First-principles data

Formula & Space group & Case & Functional & Remark & Calculated band gap [eV] & expt. \\
\hline
lanthanum oxide & R-3, rhombohedral & - & HISS & - & 5.61 & La2O3 (P-3m1): band gap 5.5 eV (optical edge) \\
NiInF6 & R-3, rhombohedral & - & HSE06 & doubtful: the run may have ended in a false, metastable or unconverged electronic or spin state & 1.97 & - \\
rutile SnO2 & P42/mnm & +1.6% uniaxial strain along [110], other dimensions held & HSE06 & - & 2.76 & unstrained SnO2 (rutile, P42/mnm): band gap 3.8 eV (powder, UV-vis-NIR diffuse reflectance) \\
cadmium cyanamide & I-42d, tetragonal & -1.5% equibiaxial strain in (100) & HISS & - & 4.48 & - \\
BaHgSe2 & Amm2 & +2% uniaxial strain along [100], other dimensions held & HSE06 & - & 1.88 & unstrained BaHgSe2 (Pmc21): band gap 1.56 eV (optical diffuse reflectance spectroscopy) \\
Rb2KTlI4 & P2/m & - & r2SCAN+SOC & - & 3.49 & - \\
zinc blende cadmium selenide & - & +3% equibiaxial strain in (111) & PBEsol & - & 0.31 & unstrained CdSe (sphalerite, F-43m): band gap 1.7 eV (300 K, direct) \\
GaInB2N4 & I-42m, tetragonal & +1.6% strain applied along the [001] axis & TASK & - & 2.67 & - \\
Au3Rb2KCs3Cl3 & Cm, monoclinic & - & r²SCAN & - & 3.12 & - \\
Ni2HfSi2 & I4/mmm, tetragonal & under an applied pressure of 5 GPa & HSE06 & - & 0.00 & - \\
InSrS2Cl & C2/m, monoclinic & lattice parameters set to SrBiS2Cl values & r2SCAN+SOC & - & 1.67 & - \\
ordered Si0.5Ge0.5 & P3m1, trigonal & +3% equibiaxial strain in (0001) & r²SCAN & - & 0.34 & Si0.5Ge0.5 (alloy, amorphous): optical gap 1.45 eV (film, hydrogenated a-Si,Ge:H, about 50 at.% Ge, glow discharge, Tauc plot) \\